Computed values

| compound | symmetry | case | functional | remark | mean atomic volume [Å³/atom] | expt. |
|---|---|---|---|---|---|---|
| Nb3Rh | Fm-3m | - | MS0 | - | 17 | Nb3Rh (Pm-3n): volume 16.73 Å³/atom (diffraction) |
| Hf4In2CO | P-3m1 | - | HSE06 | - | 17 | - |
| MgZnCdHgSe4 | I-4 | - | rev-vdW-DF2 | - | 28 | - |
| Hg4SnS4Te | R3m | - | PET-OMat-S (machine-learned potential) | - | 24 | - |
| Zn5S2Se2Te | R3m | - | r2SCAN | - | 23 | - |
| Cd2PAt | I-42d | - | MN15 | - | 33 | - |
| Hf2N2S | P-3m1 | - | PET-MAD-S 1.6 (machine-learned potential) | - | 14 | - |
| TiPdNiSn | F-43m | - | AM05 | - | 15 | - |
| Ga2B2AsSb3 | R3m | - | LDA | - | 21 | - |
| Ga2AlPAs2 | I-4m2 | - | PBEsol | - | 22 | - |
| Ag2Te | P2_12_12_1 | - | SOGGA | - | 22 | Ag2Te (P21/c): volume 22.61 Å³/atom (diffraction) |
| PbGe3Se2Te2 | Cm | - | HSE06 | - | 27 | - |
| ZnGa2O4 | Imma | - | r2SCAN | - | 10 | - |
| Pd5PtAg2 | P2/m | - | HSE06 | - | 15 | - |
| Sr2P | R-3m | - | HSE06+D3(BJ) | - | 40 | - |
| Cs2NaLuF6 | Fm-3m | - | HSE06 | - | 19 | - |
| Ta2O5 | Pmmn | +4.5% biaxial strain in the (001) plane | r2SCAN+D3(BJ) | - | 15 | unstrained Ta2O5 (Pmmm): volume 12.73 Å³/atom (diffraction) |
| NaGeO6I | P312 | - | PBEsol+D3(BJ) | - | 12 | - |
| Ca3Zn2Ga | P4/mmm | -0.5% biaxial strain in the (100) plane | WC | - | 23 | - |
| RuIrGeSi | Cmmm | - | HSE06 | - | 13 | - |
| RbKCaO2 | I4mm | - | LDA | - | 23 | - |
| Ga7N2P2As3 | R3m | +0.75% biaxial strain in the (0001) plane | r2SCAN | - | 19 | - |
| FeMn3Al4 | P4/mmm | - | PBEsol | doubtful: it relaxed to a cell whose proportions differ from the given one's by over 8% | 12 | - |
| MgCd2S3 | P-3m1 | - | HSE06 | - | 19 | - |
| A15 Mo3Ga | Pm-3n | - | r2SCAN | - | 15 | volume 15.05 Å³/atom (45 K, diffraction) |
| ScPtPd2 | P4/mmm | at 15 GPa | rev-vdW-DF2 | - | 15 | - |
| BiGaO3 | Cm | -1% biaxial strain in the (001) plane | r2SCAN | - | 13 | - |
| BaO4IBr | Aea2 | - | vdW-DF-C09 | doubtful: it relaxed to a cell whose proportions differ from the given one's by over 8% | 19 | - |
| InAl2NAs2 | Imm2 | -2.25% biaxial strain in the (100) plane | BLYP | - | 21 | - |
| PbSnSSe | P2/m | +1.6% biaxial strain in the (010) plane | LDA | - | 26 | - |
| Hf2ZrS6 | Cm | +1% uniaxial strain along [100] | PBEsol | - | 22 | - |
| SbTaO4 | I4_1/a | - | HSE06 | - | 13 | SbTaO4 (Pnna): volume 13.37 Å³/atom (diffraction) |